DFT results

According to hybrid DFT (HSE06), N_C (next to 3 Nb and 3 Ta) in C4Nb2TaV [R-3m, No. 166] (substituted fraction x = 1/16) has an electronic density of states near the Fermi level (within about 0.4 eV) of 0.296 states/eV per atom. According to PBEsol+DMFT, CaMnFeSi2 [I-4m2] has a maximum long-time d-shell magnetic moment in the paramagnetic phase of 2.275 μB and a maximum instantaneous local moment of a d shell of 2.786 μB. According to HSE06+D3(BJ), Hf4PtSe6Te4 [P3m1, No. 156] has a heat of formation of -1.1 eV atom⁻¹. At the TASK level, Br_S (site 1 of 4) in GeInS4Y [P21, No. 4] (substituted fraction x = 1/16) shows a net μ_spin per cell of 1 μB and a largest local magnetic moment (spin contribution) of 0.214 μB. According to PET-OMat-S (machine-learned potential), LaSnZr2 [Cmcm, No. 63] has a mean atomic volume of 28 A^3/atom. At the DFT-PBEsol level, V_Sc (q = 0) (next to 8 Pd and 6 Sc) in Pd3Sc4Zn [P4/mmm, No. 123] (supercell size: 32 atoms, reference: pure elements) shows a formation enthalpy of 2.4 eV. According to DFT (r2SCAN), Li_Cu in Al3Cu2Ni [P4/mmm, No. 123] (substituted fraction x = 1/8) has a lattice constant a of 2.934 Å, a lattice constant c of 8.732 Å, a ⟨d⟩ from the doped site to its 8 NNs of 2.575 Å and a relative change in volume per atom of 0.481 %. At the DFT-PBEsol level, Cs3Hg4Rb [P1, No. 1] shows an electronic density of states near the Fermi level (within about 0.4 eV) of 0.666 states/eV per atom and a mixing energy relative to CsHg and RbHg in the P-1 structure of 1.331 meV/atom. At the DFT (r2SCAN) level, Ca4NPd2 [I4/mmm, No. 139] (remark: doubtful: it includes the strain energy of another functional's geometry) shows a heat of formation of -0.7 eV atom⁻¹. At the hybrid DFT (HSE06) level, Fe_In (next to 2 In and 10 Sr) in In3O2Sr7 [P2/m, No. 10] (substituted fraction x = 1/6) shows an electronic density of states near the Fermi level (within about 0.4 eV) of 0.339 states/eV per atom, a degree of spin polarisation around E_F of 1.79 %, a net μ_spin per cell of 3.872 μB and a largest local magnetic moment (spin contribution) of 3.738 μB. At the DFT-PBEsol level, Mo_V in Cu2Ge4NbV [P4mm, No. 99] (substituted fraction x = 1/4) shows a substitution energy of 0.4 eV. According to r2SCAN+SOC, Cu2Ge (0 0 1) [P4/nmm, No. 129] (slab thickness = 11.9 Å) has a surface energy of 0.9 J/m². According to hybrid DFT (HSE06), Cd2HgZnS4 [I-4] has a theoretical widest gap in the density of states around E_F of 1.846 eV and a theoretical gap between the highest occupied and lowest unoccupied levels of 1.846 eV. At the DFT-PBEsol level, a (11-20)-oriented film of Mg2Pd3Sb (~9 Å thick, indexed on the ordered crystal's axes, outermost Mg replaced by Cd) shows an electronic density of states near the Fermi level (within about 0.2 eV) of 0.366 states/eV per atom. Measurements on Ni (Fm-3m) find an ordered moment of 0.6 μB (for Ni, reduced to saturation at 0 K). According to WC, Ni [Fm-3m, No. 225] has an electronic density of states near the Fermi level (within about 0.4 eV) of 1.483 states/eV per atom, a degree of spin polarisation around E_F of -68.87 % and a largest local magnetic moment (spin contribution) of 0.656 μB. According to optB88-vdW, Mo6Nb [R-3, No. 148] has an electronic density of states near the Fermi level (within about 0.4 eV) of 0.596 states/eV per atom. According to r2SCAN0, Cd_Ge (site 2 of 3) in CaGeO3 wollastonite [P-1, No. 2] (substituted fraction x = 1/6) (remark: doubtful) has a theoretical widest gap in the density of states around E_F of 3.564 eV. At the BEEF-vdW level, C_i (q = 0) in Ga2In4LaPd [P4/mmm, No. 123] (32-atom host supercell) shows an electronic density of states near the Fermi level (within about 0.4 eV) of 0.357 states/eV per atom. At the DFT (LDA) level, WC-type HfS (11-20) (slab thickness = 8.4 Å) shows an electron work function of 3.9 eV. According to hybrid DFT (HSE06), Fe5NiPt4 [Pmmm, No. 47] has an electronic density of states near the Fermi level (within about 0.2 eV) of 0.403 states/eV per atom, a degree of spin polarisation around E_F of -53.00 % and a largest local magnetic moment (spin contribution) of 3.468 μB. According to hybrid DFT (HSE06), Ir2NbSb2Y (0 1 0) [Pmn21, No. 31] (slab thickness = 9.0 Å) has a theoretical bandgap energy of 0.4 eV. According to DFT (r2SCAN), Ti2CoGa3 [P63/mmc] has an electronic density of states near the Fermi level (within about 0.4 eV) of 0.514 states/eV per atom, a degree of spin polarisation around E_F of 4.18 % and a largest local magnetic moment (spin contribution) of 0.992 μB. At the revTPSS level, S_Te (site 1 of 3) in a sheet of MoSeTe3W (substituted fraction x = 1/18) (remark: doubtful: it includes the strain energy of another functional's geometry) shows a substitution energy of -1.0 eV. At the DFT-PBEsol level, V_Rh (q = 0) in Mg2RhSi [P63/mmc, No. 194] (32-atom host supercell) shows an electronic density of states near the Fermi level (within about 0.4 eV) of 0.235 states/eV per atom. According to vdW-DF-cx, a (100) film of Cs2MoOF5 (about 10 Å thick ({110} on the underlying cubic axes)) has an ionization potential of 4.2 eV. At the SCAN+rVV10 level, Zn_As in AsCu3S4 [P-43m, No. 215] (substituted fraction x = 1/8) shows an electronic density of states near the Fermi level (within about 0.4 eV) of 0.416 states/eV per atom. According to DFT-PBEsol, Ir_Cu (q = 0) in Ag3Co3CuIr [P-4m2, No. 115] (supercell size: 32 atoms, reference: pure elements) has a formation enthalpy of 0.2 eV. At the HSEsol level, a (010) film of FeCo2B (about 10 Å thick) shows an electronic density of states near the Fermi level (within about 0.2 eV) of 0.190 states/eV per atom, a degree of spin polarisation around E_F of 17.73 % and a largest local magnetic moment (spin contribution) of 3.096 μB. At the PET-OMat-S (machine-learned potential) level, Ni_Cr (q = 0) in CrNi2 [I4/mmm, No. 139] (in the nickel-rich limit, using a cell of 27 atoms) shows a formation enthalpy of 0.1 eV. At the PBEsol+DMFT level, a freestanding sheet of I2S2Ti [C2/m, No. 12] (1 layer thick) shows a maximum long-time d-shell magnetic moment in the paramagnetic phase of 0.039 μB and a maximum instantaneous local moment of a d shell of 1.452 μB. At the hybrid DFT (HSE06) level, delta-Bi2Pt (remark: doubtful) shows an electronic density of states near the Fermi level (within about 0.2 eV) of 0.324 states/eV per atom. At the DFT (LDA) level, As substituting for P (site 1 of 3) in Ca2Ir3RhP4 [C222] (1 in 12) shows an electronic density of states near the Fermi level (within about 0.4 eV) of 0.458 states/eV per atom.